First-principles data

GeSi7 (space group Cm), at 2 GPa / HSE06 / calculated smallest direct gap 1.522 eV
WMo₃Se₂Te₆ (space group Pm), (001) biaxial strain, ε = -1% / HSE06@PBE / calculated smallest direct gap 1.287 eV
Sr₃ReH₇ (space group P6₃/mmc), uniaxial strain ε = +1.5% along [0001] / HSE06@PBE / calculated smallest direct gap 1.850 eV
SiGe₇ (space group P3m1), uniaxial strain ε = -1.5% along [0001] / PBE0 / calculated smallest direct gap 1.248 eV
GeSi₂N₄ (space group Imma), shear strain of +1.12% between the [010] and [001] directions / HSE06@PBE / calculated smallest direct gap 3.146 eV
MgO (space group Fm-3m), +2.4% biaxial strain in the (111) plane, other dimensions held / HSE06@PBE / calculated smallest direct gap 5.656 eV; vs experiment: unstrained MgO (Fm-3m): band gap = 7.7 eV (approximate)
ZrSi₃O₈ (space group P3), uniaxial strain ε = +1.6% along [0001] / HSE06@PBE / calculated smallest direct gap 6.702 eV
BaSb2O6 (space group P-31m), +2.4% biaxial strain in the (0001) plane, other dimensions held / r2SCAN / calculated smallest direct gap 3.366 eV
2H-zinc(II) sulfide / PBE0 / calculated smallest direct gap 3.986 eV; vs experiment: band gap = 3.91 eV (2H, 2 K, gap at Gamma)
Cd₂SSe (space group Pmn2₁), keeping the Sn₂SSe lattice / TPSS (remark: doubtful: the gap is so narrow that the bands may be crossed or inverted) / calculated smallest direct gap 0.345 eV
AlPO₄ (aluminum orthophosphate) (space group I4̄), (001) biaxial strain, ε = -0.75% / HSE06@PBE / calculated smallest direct gap 7.707 eV
Ca₃BN₂Br₃ (space group R32), +3% biaxial strain parallel to (0001), zero out-of-plane strain / PBEsol / calculated smallest direct gap 3.212 eV
GeSiO₄ (space group Cmmm) / PBE / calculated smallest direct gap 3.099 eV
LaAgW₂O₈ (silver lanthanum double tungstate) (space group C2/m), -3% biaxial strain parallel to (001), zero out-of-plane strain / HSE06@PBE / calculated smallest direct gap 4.873 eV
CaZn₂P₂ (space group P3̄m1), (112̄0) biaxial strain, ε = +1.5% / GW (G₀W₀@PBEsol) / calculated smallest direct gap 1.689 eV
beta-tellurium(VI) oxide / GW (G₀W₀@PBE) / calculated smallest direct gap 2.816 eV
Li₄YTaO₆ (space group C2) / r2SCAN / calculated smallest direct gap 4.548 eV
BeZn₂S₂Te (space group Imm2) / PBEsol / calculated smallest direct gap 1.264 eV
β-quartz silicon dioxide, (0001) biaxial strain, ε = +1% / PBEsol / calculated smallest direct gap 5.773 eV; vs experiment: unstrained SiO2 (P42/mnm): optical gap = 8.75 eV (single crystal, 290 K, optical absorption threshold)
Sc₂O₃ (scandium(III) oxide) (space group R3m), uniaxial strain ε = +1.2% along [112̄0] / r2SCAN / calculated smallest direct gap 4.036 eV; vs experiment: unstrained Sc2O3 (bixbyite, Ia-3): band gap = 6.3 eV
NaLi2Bi3S6 (space group C2/m), +1.5% biaxial strain in the (010) plane / HSE06 / calculated smallest direct gap 2.142 eV
Al₂SeS (space group Pmn2₁), [001] axis strained by +1%, remaining dimensions unchanged / PBE / calculated smallest direct gap 1.792 eV
rocksalt strontium monotelluride (space group Fm3̄m), [001] axis strained by +2.4%, remaining dimensions unchanged / HSE06 / calculated smallest direct gap 2.927 eV; vs experiment: unstrained SrTe (Fm-3m): smallest direct gap = 3.6 eV (optical spectroscopy)
MgGeN₂ (magnesium germanium nitride) (space group P3m1), uniaxial strain ε = -1.5% along [0001] / HSE06@PBE / calculated smallest direct gap 1.495 eV; vs experiment: MgGeN2 (Pna21): band gap = 4.28 eV (film, optical transmittance)
Sr₂H₃I (space group P3̄m1), uniaxial strain ε = +2% along [11̄00] / LDA / calculated smallest direct gap 2.239 eV
CdZnCl₄, 2D sheet / PBEsol / calculated smallest direct gap 3.938 eV
KSbV₂O₈ (space group R3̄), keeping the KSbP₂O₈ lattice / WC / calculated smallest direct gap 2.619 eV
SrLaGaO₄ (strontium lanthanum gallate) (space group I4mm) / WC / calculated smallest direct gap 3.534 eV
SrYbMg₄Sb₄ (space group P2/m) / HSE06 (remark: doubtful: the step to a band edge, which was taken from another method's bands, may not hold here; 4f levels left out) / calculated smallest direct gap 1.250 eV
MgSe2 (space group P63/mmc) / HSE06 / calculated smallest direct gap 0.856 eV
Be₂SnSe₆O, 2D sheet / PBEsol+D3(BJ) / calculated smallest direct gap 1.429 eV
antifluorite Mg2Sn (space group Fm-3m), at 8 GPa / r2SCAN / calculated smallest direct gap 2.633 eV; vs experiment: Mg2Sn (Fm-3m) at ambient pressure: smallest direct gap = 1.2 eV